First-principles data

GaAs, (110) film, about 8 Å thick, with N for the outermost As by LDA => VBM depth below vacuum 5.3 eV
AlGaO3 in R3c, (11-20) surface, 4.9 Å film by PBEsol+D3(BJ) => VBM depth below vacuum 6.8 eV
GaNbO4 (gallium niobium oxide) in C2/m, (001) slab, d_slab = 18.9 Å by HSE06@PBE => VBM depth below vacuum 8.1 eV
ScBi2SbTe6 in Cm, nanosheet, thickness of 2 layers by PBE+D3(BJ) (remark: doubtful) => VBM depth below vacuum 4.5 eV
zinc-blende GaN (110) surface in F-43m, d_slab = 9.6 Å by PBE0@PBE => VBM depth below vacuum 7.0 eV; vs experimental value: GaN (P63mc): ionisation energy = 7.5 eV (p-type; sum of electron affinity and band gap)
3R-WS2 in R3m, nanosheet, thickness 1 layer by r2SCAN => VBM depth below vacuum 5.9 eV; vs experimental value: WS2 (R3m): ionisation energy = 5.74 eV (film, 1 layer)
InGaAlAs3 (indium gallium aluminum arsenide) in P3m1, (11-20) slab, d_slab = 4.2 Å by HSE06 => VBM depth below vacuum 5.8 eV
Sr3GaN3 (strontium gallium nitride) in P63/m, (0001) slab, d_slab = 13.4 Å by PBE => VBM depth below vacuum 3.4 eV